Calculations on W3Pd2Si4 (space group No. 12) with TPSS yield a calculated band gap of 0.00 eV. Calculations on Sc2AlIn3N6 (space group No. 12) (shear strain of +2.25% between the [100] and [010] directions) with TASK yield a calculated band gap of 2.95 eV. With LDA, we obtain for MoCrC2S2 (space group No. 10) a calculated band gap of 0.00 eV. Calculations on ScTaO4 (space group Cmc21) (+1.5% uniaxial strain along [010]) with r²SCAN yield a calculated band gap of 3.93 eV. Calculations on 3R-GaSe with GW (G₀W₀@PBEsol) yield a calculated band gap of 1.68 eV. Measurements on GaSe (R3m) find a band gap of 2.01 eV (295 K, photoluminescence peak). Calculations on Si6C5Ge (space group R3) with r²SCAN+rVV10 yield a calculated band gap of 1.75 eV. With HSE06, we obtain for Sc2InGaS6 (space group P-6m2) a calculated band gap of 1.23 eV. With HSE06@PBE, we obtain for CdSn3O4 (space group No. 99) a calculated band gap of 0.93 eV.